GGA-PBEsol run on orthorhombic B3P2Sb (space group Imm2, #44), +1.2% [100] uniaxial strain finished: cell volume per atom = 13.5 Å3/atom
SG4 run on tetragonal AlP (aluminum phosphide) (space group P4_2/mnm, #136), +3% biaxial strain in (100), no Poisson relaxation finished: lowest optical-branch frequency at the BZ center (negative for an imaginary mode) = 61.79 cm⁻¹, mean clamped-ion dielectric constant = 8.258, n_avg (long-wavelength limit, mean over directions) = 2.874; vs observed: unstrained AlP (zinc-blende, F-43m): electronic permittivity 7.5; unstrained AlP (zincblende, F-43m): refractive index 3 (300 K)
PET-OMat-S+D3(BJ) (machine-learned potential) run on tetragonal HgNaCsSe2 (space group I-4m2, #119) finished: formation energy from the elements = -0.85 eV per atom
GGA-PBEsol run on monoclinic Zn3HgSeTe2S (space group Pm, #6) finished: G_Hill = 23.15 GPa, modulus of elasticity (Hill average) = 60.93 GPa, maximum zone-centre phonon frequency ω_max of the modelled cell = 289.1 cm⁻¹, E_mix (ref. HgZn3SeTe3 and HgZn3SeS3, both Pmm2) = 15.54 meV per atom, ν_VRH = 0.316, polycrystalline longitudinal sound velocity = 3.720 km/s
r2SCAN meta-GGA run on tetragonal SnMoHf (space group I4mm, #107) finished: ρ = 11.34 g/cc, ⟨dNN⟩ = 2.895 angstrom, a-axis lattice constant = 3.545 angstrom, c = 9.165 angstrom, mean distance d_avg of the 10 nearest atoms from the Mo site = 2.945 angstrom
GGA-PBEsol run on tetragonal PdPtHf4 (space group P4/mmm, #123), +1.2% [001] uniaxial strain (remark: without LO-TO splitting) finished: ω_max(Γ) = 173 cm⁻¹
HSE06 hybrid DFT run on monoclinic ScVO4 (scandium vanadate) (space group P2/c, #13), -0.8% [010] uniaxial strain finished: calculated Eg^dir = 3.556 eV; vs observed: unstrained ScVO4 (I41/amd): optical gap 3.49 eV (77 K, lowest band of the luminescence excitation spectrum)
r2SCAN meta-GGA run on full-Heusler SnPd2Lu, +1.5% shear deformation between [001] and [110] finished: ⟨dNN⟩ = 2.857 angstrom, shortest Sn nearest-neighbour distance = 2.849 angstrom, maximum distance from Sn to its first-shell neighbors = 2.927 angstrom
r2SCAN+D3(BJ) run on trigonal Pt2TiSSe5 (space group P3m1, #156) finished: a-axis lattice constant = 3.637 angstrom, c = 16.68 angstrom, ρ = 7.514 g/cc, ⟨dNN⟩ = 2.501 angstrom
r2SCAN meta-GGA run on tetragonal Cd3BeS4 (space group I-42m, #121), in the unit cell of BeCd3Se4 finished: static dielectric constant = 11.7
DFT-LDA run on rhombohedral Bi2SSe2 (space group R-3m, #166) (remark: without LO-TO splitting) finished: ω_max(Γ) = 214 cm⁻¹
GFN1-xTB (tight binding) run on TaNbPt2S6Se2 (space group Cm), -1.5% biaxial strain in the (001) plane finished: density of electronic states g(E) within roughly 0.4 eV on either side of the Fermi level = 0.507 states/eV per atom, strain energy per atom = 2.166 meV per atom, average in-plane stress (σxx + σyy)/2 (tensile > 0) = -1.495 GPa
r2SCAN meta-GGA run on monoclinic CaSr2Ra3Se3Te3 (space group Cm, #8) finished: formation energy from the elements = -2.11 eV per atom
MS1 run on Zr2CSn MAX phase (remark: doubtful: it includes the strain energy of another functional's geometry) finished: formation energy from the elements = -0.87 eV per atom
DFT-LDA run on tetragonal AuLa2LiO2Se2 (space group P-4m2, #115) finished: bulk modulus K = 82 GPa
GGA-PBEsol run on AlPTeSe3 (space group P1) finished: calculated Eg^dir = 1.050 eV